ZrSe2 in P63mc by rVV10 → lowest optical phonon at the zone centre (negative if imaginary) 18.91 cm⁻¹
cubic TaZrMo₄ in F4̄3m, No. 216 by PBEsol+DMFT → largest lasting moment of a d shell in the paramagnet 0.055 μB, largest instantaneous moment of a d shell 1.763 μB, mass enhancement of the quasiparticles 1.075
LiF in Fm-3m, +1.6% biaxial strain in the (110) plane, other dimensions held by PET-OMat-S (machine-learned potential) → energy relative to the unstrained cell 2.028 meV/atom, mean in-plane stress, positive in tension 2.456 GPa
trigonal AgAlS₂ in P3m1, No. 156, biaxially strained by +0.75% in the (112̄0) plane by DFT (PBEsol) → lattice constant a 3.510 Å, lattice constant c 6.803 Å, density 4.583 g/cm³, mean distance to the nearest neighbour 2.400 Å, shortest distance from Ag to its first shell of neighbours 2.403 Å, longest distance from Ag to its first shell of neighbours 2.674 Å; vs observed: unstrained AgAlS2 (chalcopyrite, I-42d): density 3.94 g/cm³; unstrained AgAlS2 (P3m1): a = 3.5, c = 6.84 Å (diffraction)
trigonal Cd₂HgZn₃S₆ in P3m1, No. 156 by GLLB-SC → electron effective mass 0.16 electron masses
tetragonal Mg₃SnSe₄ in I4̄2m, No. 121 by DFT (PBEsol) → static dielectric constant 10.5
trigonal GaBP₂ in P3m1, No. 156, (0001) plane strained biaxially by +3%, remaining dimensions unchanged by DFT (r2SCAN) → energy relative to the unstrained cell 22.85 meV/atom, mean in-plane stress, positive in tension 7.239 GPa
rhombohedral Cd₃Hg₂Se₅ in R3m, No. 160, biaxially strained by -1% in the (101̄0) plane by DFT (PBEsol) → volume 28.2 Å³ per atom
hexagonal CsLiS in P6̄m2, No. 187 by PBEsol+D3(BJ) (remark: without LO-TO splitting) → highest zone-center phonon 409 cm⁻¹
trigonal GaAl₅SbAs₅ in P3m1, No. 156, biaxially strained by -4.5% in the (0001) plane by hybrid DFT (HSE06) → strain normal to the (0001) plane 2.111 %
monoclinic Zr₂NbTiSi₄ in Pm, No. 6 by DFT (r2SCAN) → volume 16.4 Å³ per atom
InSbS2Se in P21/m by optB88-vdW → volume 27.5 Å³ per atom
Zr4NiCu in I422 by MS-PBEl → formation energy -0.23 eV per atom
rhombohedral KZn₄P₃ in R3̄m, No. 166 by DFT (PBEsol) → theoretical smallest direct gap 0.444 eV
Ca4SeSF4 in C2/m by SevenNet-0 (machine-learned potential) → volume 18.4 Å³ per atom
rhombohedral Cd₄HgS₅ in R3m, No. 160, at a pressure of 8 GPa by Stillinger-Weber (force field) → lowest optical phonon at the zone centre (negative if imaginary) 45.72 cm⁻¹
tetragonal NbV₂Au₃ in P4/mmm, No. 123 by DFT (PBEsol) (remark: without LO-TO splitting) → highest zone-center phonon 232 cm⁻¹
GaAl2N3 in P4/nmm, -1.2% biaxial strain in the (110) plane by DFT (r2SCAN) (remark: without LO-TO splitting) → highest zone-center phonon 854 cm⁻¹
orthorhombic Ga₅AlP₄Sb₂ in Pmm2, No. 25 by MACE-MPA-0 (machine-learned potential) → elastic Debye temperature 332.6 K
wurtzite BP in P63mc by DFT-LDA → lowest optical phonon at the zone centre (negative if imaginary) 212.9 cm⁻¹, mean electronic relative permittivity 9.153, long-wavelength refractive index (mean over directions) 3.025, birefringence (extraordinary less ordinary index) 0.080; vs observed: BP (F-43m): refractive index 3 (at 632.8 nm, 298 K, Brewster angle); BP (zinc-blende, F-43m): electronic permittivity 8.2
rhombohedral Mg₂SnSiO₆ in R3, No. 146 by PET-OMAD-S (machine-learned potential) → volume 10.0 Å³ per atom
orthorhombic WTiO₄ in Imm2, No. 44 by DFT (PBEsol) → lowest optical phonon at the zone centre (negative if imaginary) 121.3 cm⁻¹
layered hexagonal MgMoN₂, biaxially strained by -3% in the (101̄0) plane by hybrid DFT (HSE06) → theoretical band gap 1.19 eV
chalcopyrite ZnGeSb₂ by DFT-LDA → shear modulus (Hill average) 30.94 GPa, Young's modulus (Hill average) 78.25 GPa, elastic constant C11 84.62 GPa, elastic constant C12 41.40 GPa, elastic constant C13 40.72 GPa, elastic constant C33 83.73 GPa
orthorhombic ZrSe₅ in Cmcm, No. 63, -2.4% [001] uniaxial strain by rVV10 (remark: without LO-TO splitting) → highest zone-center phonon 282 cm⁻¹
orthorhombic GaAl₃Sb₂As₂ in Pmm2, No. 25 by MN15 → energy of mixing from GaAl3As4 and GaAl3Sb4 in the Pmm2 structure 35.63 meV/atom
orthorhombic Ba₂SnO₄ in Pbam, No. 55 by DFT (r2SCAN) → electron effective mass 0.40 electron masses
rhombohedral Mg₅S₄Se in R3m, No. 160 by MACE-MPA-0 (machine-learned potential) (remark: without LO-TO splitting) → highest zone-center phonon 399 cm⁻¹
CaAgBi in P63mc by DFT (r2SCAN) (remark: doubtful: the gap is so narrow that the bands may be crossed or inverted) → theoretical smallest direct gap 0.100 eV
GeS in P21/m by HSE06+D3(BJ) (remark: doubtful) → theoretical band gap 0.52 eV; vs observed: GeS (Pnma): band gap 1.59 eV (single crystal, room-temperature absorption)
MgY2Cu in P4/mmm by LAK → volume 25.2 Å³ per atom
monoclinic Mn₆SSe₂Te₃ in Pm, No. 6 by MACE-MPA-0 (machine-learned potential) (remark: not the ground state; without LO-TO splitting) → highest zone-center phonon 246 cm⁻¹